Simulation summary

Ag2 Cu1 O3 (C2/c, no. 15), under uniaxial strain of +4.5% in the [100] direction | DFT-PBEsol | maximum first-shell bond length around copper: 1.913 Å | average transverse strain: -2.334 %
Al1 Ga6 P7 (R3m, no. 160), under uniaxial strain of +2% in the [11-20] direction | DFT-PBE | hole effective mass (harmonic mean over directions): 0.217 m_0 | strain energy per atom: 3.178 meV/atom | axial stress under uniaxial loading (tensile positive): 2.491 GPa
nickel monoaluminide (NiAl) (Pm-3m, no. 221), same cell size and shape as PdAl | DFT-r2SCAN | bulk modulus K: 68 GPa [lab value: unstrained NiAl (Pm-3m): bulk modulus 158 GPa]
rock-salt gallium arsenide | PBE+D3(BJ) | DOS near EF (about ±0.2 eV): 0.552 states/eV per atom | mean Fermi velocity ⟨vF⟩: 9.353 10⁵ m/s | energy relative to zinc blende: 239.6 meV/atom
Fe1 Mn1 O6 Sb2 (Cm, no. 8) | LAK | computed band gap Eg: 0.00 eV
Cu1 Ru3 (Pmm2, no. 25), same cell size and shape as Ru3Pt | DFT (LDA) | DOS near EF (about ±0.2 eV): 1.358 states/eV per atom | mean Fermi velocity ⟨vF⟩: 2.589 10⁵ m/s
ordered YSc0.5In0.5N2 (Cm, no. 8), -2% equibiaxial strain in (001) | PBE0+D3(BJ)-ATM | computed band gap Eg: 2.69 eV
Co1 Pt2 Rh1 (C2/m, no. 12), under uniaxial strain of +1% in the [001] direction | DFT-PBEsol | computed band gap Eg: 0.00 eV
Au2 Cd1 S4 Sn1 (I-42m, no. 121) | DFT-PBEsol | computed band gap Eg: 0.00 eV
Nb1 O5 V1 (Pm, no. 6) | GW (G₀W₀@PBEsol) | computed minimum direct band gap: 2.787 eV
Co4 Fe7 Pd3 (P4/mmm, no. 123) | DFT-r2SCAN (remark: doubtful: it includes the strain energy of another functional's geometry) | ΔEf: -0.16 eV per atom
Nb2 S1 Sn1 (Imm2, no. 44) | revTPSS | computed band gap Eg: 0.00 eV
ordered Sn0.75Si0.25O2 (Immm, no. 71) | DFT-PBE | a-axis lattice constant: 6.209 Å | lattice parameter b: 6.636 Å | lattice parameter c: 6.657 Å | density: 6.202 g cm⁻³ | ⟨dNN⟩: 1.923 Å
γ-triphosphorus pentanitride, under uniaxial strain of -2.4% in the [001] direction | PET-MAD-S 1.6 (machine-learned potential) | volume: 9.2 Å3/atom [lab value: unstrained P3N5 (Imm2): volume 9.25 Å³/atom (diffraction)]
C3 Si1 (P3m1, no. 156), shear strain of +1.2% between the [0001] and [1-100] directions | DFT-PBEsol | lowest optical phonon frequency at Γ (imaginary shown as negative): 317.6 1/cm | direction-averaged optical dielectric constant: 7.332 | mean long-wavelength refractive index: 2.708
CaCo2P2 (I4/mmm) | DFT-PBEsol | DOS near EF (about ±0.2 eV): 0.570 states/eV per atom | spin polarization near the Fermi level: 27.12 % | maximum site-projected spin moment: 0.516 Bohr magnetons | polarization-averaged intraband plasma energy: 3.945 eV | intraband plasma frequency ωp (E ∥ ab): 3.665 eV | Drude plasma energy ħω_p along the c axis: 4.452 eV [lab value: ordered moment 0.32 μB (for Co, by neutron diffraction, on a powder)]
ordered ZrBr2.5Cl1.5 (P1, no. 1), +2.4% equibiaxial strain in (010) | PET-OMat-S+D3(BJ) (machine-learned potential) | strain energy per atom: 3.160 meV/atom | average in-plane normal stress (+ tensile, − compressive): 0.625 GPa
As2 Cr2 O7 (C2/m, no. 12) | PBE+U | maximum site-projected spin moment: 3.750 Bohr magnetons
Y3InN4 (R-3m) | DFT-PBE | computed minimum direct band gap: 1.496 eV
K1 P1 Zn1 (P63/mmc, no. 194), +2% (0001) biaxial strain, out-of-plane dimension fixed | DFT (LDA) | computed minimum direct band gap: 0.585 eV
LaLuO3 (R-3c) | MS2 | volume: 14.6 Å3/atom
As1 Be1 Mg2 P1 (P3m1, no. 156) | PBEsol+D3 (remark: doubtful: it includes the strain energy of another functional's geometry) | ΔEf: -0.46 eV per atom
rock-salt cesium fluoride, +1.5% equibiaxial strain in (001) | DFT-PBEsol (remark: without LO-TO splitting) | highest Γ-point phonon frequency: 130 1/cm [lab value: CsF (Fm-3m): highest zone-centre phonon 127 cm⁻¹ (film, far-infrared transmission)]
MoAl2 (Fm-3m) | AM05 (remark: doubtful) | ΔEf: 0.60 eV per atom